Simulation summary

compound, symmetry, method, average volume per atom [Å³/atom], lab value
Ti3Ru4Si, R-3m, r²SCAN, 13.9, -
Ge(IO3)4, P-1, r2SCAN+rVV10, 14.4, -
KTl4Np3O12, Im-3m, r²SCAN, 16.7, -
TlAg2MoBr8, P-1, r2SCAN+U+rVV10, 28.5, -
Sc2AlB2, Cmmm, r²SCAN, 13.5, -
FrAg2F7, C2/c, r²SCAN, 18.3, -
Sr6AuSn2, P2_1/c, r²SCAN, 40.8, -
CaCuP2O7, P-1, r2SCAN+U, 11.7, CaCuP2O7 (P21/c): volume = 11.77 Å³/atom (diffraction)
GaTa(PO4)2(SO4), Cc, r²SCAN, 13.5, -
C13H18N2O4S, P-1, r2SCAN+rVV10, 8.8, -
Sc6PtGe2Se3, C2/m, r²SCAN, 20.8, -
CaLaPuN3, P2_1/m, r²SCAN, 16.3, -